Calculated properties

According to r2SCAN, manganese rhodium boride (Mn₂RhB₂) [#65] (strained +1.5% in shear between [010] and [001]) has a wavenumber of the lowest-lying optical phonon at the Brillouin zone centre (negative if imaginary) of 195.5 cm-1. According to PET-OMAD-S (machine-learned potential), the Hf-Pt-Ga compound HfPtGa [#187] has a cell volume per atom of 16.5 Å^3/atom. According to PET-OMat-S (machine-learned potential), ordered PbS₀.₂₅Te₀.₇₅ [#12] has a cell volume per atom of 33.2 Å^3/atom. According to HSE06, barium palladium zinc silicide (BaPdZn₂Si) [#107] (strained +4.5% in shear between [110] and [001]) has a calculated Eg of 0.00 eV. According to TM, rubidium cadmium phosphide (RbCdP) [#129] has a cell volume per atom of 26.7 Å^3/atom. According to r2SCAN, sodium lithium oxide (NaLi₅O₆) [#8] has an ε∞ (isotropic average) of 2.627 and a direction-averaged n(0) of 1.621. According to r2SCAN, RuPtNi2Ge2 [P4mm] has a magnetic moment of 0.20 μB per atom. At the HSE06 level, indium oxide [#12] (uniaxial strain ∥ [100]: +1.5%) shows a cell volume per atom of 12.2 Å^3/atom. As measured, unstrained In2O3 (R-3c) has a volume of 12.61 Å³/atom (diffraction). At the SevenNet-0 (machine-learned potential) level, yttrium ruthenium phosphide (YRu₂P₂) [#139] shows a cell volume per atom of 15.8 Å^3/atom. According to rev-vdW-DF2, the Au-Ga compound AuGa [#11] has a DOS near EF (about ±0.2 eV) of 0.277 states/eV per atom and a Fermi-surface average of vF of 9.449 10⁵ m/s. At the PET-OMat-S (machine-learned potential) level, molybdenum boride (Mo₃B₄) [#71] (remark: without LO-TO splitting) shows a highest-frequency Γ mode without LO–TO splitting of 750 cm-1. According to r2SCAN, hafnium scandium nitride (Hf₂ScN) [#194] has a wavenumber of the lowest-lying optical phonon at the Brillouin zone centre (negative if imaginary) of 40.64 cm-1. At the TM level, antiperovskite Sc₃InN [#221] shows a cell volume per atom of 17.6 Å^3/atom. Experiment gives it a volume of 17.60 Å³/atom (diffraction). According to r2SCAN, yttrium rhodium silicide (Y₂RhSi₂) [#127] has a density of 5.852 g cm⁻³, a mean nearest-neighbour distance of 2.640 angstrom, a lattice parameter a of 6.561 angstrom, a lattice parameter c of 4.442 angstrom and a Rh-site bond length averaged over the 4 nearest neighbours of 2.560 angstrom. At the PBEsol level, wurtzite boron phosphide (uniaxial strain ∥ [0001]: -3.6%) shows a cell volume per atom of 11.2 Å^3/atom. As measured, unstrained BP (F-43m) has a volume of 11.77 Å³/atom (diffraction). At the TASK level, Ag₂CuSbS₄ [#82] (lattice fixed to that of Ag₂CuAsS₄) shows a calculated Eg of 0.61 eV.